Calculated properties

Within DFT (r2SCAN), ErH3O3 [P63/m] (remark: not the ground state) is found to have a maximum site-projected spin moment of 2.964 μB.

Within DFT (r2SCAN), Ca3CuRhO6 [C2/c] (remark: doubtful: the moment doesn't fit the electron count, so bands are partly filled on this k-mesh) is found to have a maximum site-projected spin moment of 0.228 μB.

Cs2PuO2Cl4 [C2/m] was studied in PBEsol+SOC, where its maximum site-projected spin moment equals 1.862 μB and its maximum magnitude of the site-projected orbital moment equals 1.800 μB.

ilmenite-type NiTiO3 was studied in DFT-LDA (remark: not the ground state), where its maximum site-projected spin moment equals 1.485 μB. In experiments on it, the ordered moment is 2.25 μB (powder, for Ni, neutron diffraction).

MnGa2S3Te [P1] was studied in DFT (PBEsol), where its maximum site-projected spin moment equals 4.085 μB.

Within HISS, a neutral In antisite on the Nb site in a sheet of InNbO3 (30-atom simulation cell) (remark: doubtful: differences from other cells or methods may come from unequal k-meshes, smearings or other settings) is found to have a maximum site-projected spin moment of 0.191 μB.

Fe2Pt3Ni3 [F222] was studied in hybrid DFT (HSE06), where its maximum site-projected spin moment equals 3.647 μB.

The (001) surface of MnSe2O5 [C2/c] (film 12.7 angstroms in thickness) was studied in HISS, where its maximum site-projected spin moment equals 4.488 μB.

Within vdW-DF2, Cr2MnZnF8 [C2/m] (remark: not the ground state) is found to have a maximum site-projected spin moment of 4.562 μB.

Within DFT (r2SCAN), a neutral Ti self-interstitial in cubic Rb2TiF6 [Fm-3m] (36-atom simulation cell) (remark: doubtful: the run may have ended in a false, metastable or unconverged electronic or spin state) is found to have a maximum site-projected spin moment of 1.448 μB.

Si substituting for Li (site 3 of 3) in Li7TaO6 [R3] (Si doping level: 3.57%) was studied in WC (remark: doubtful: differences from other cells or methods may come from unequal k-meshes, smearings or other settings), where its maximum site-projected spin moment equals 0.577 μB.

RbTbS2 [R-3m] was studied in r2SCAN0, where its maximum site-projected spin moment equals 5.884 μB.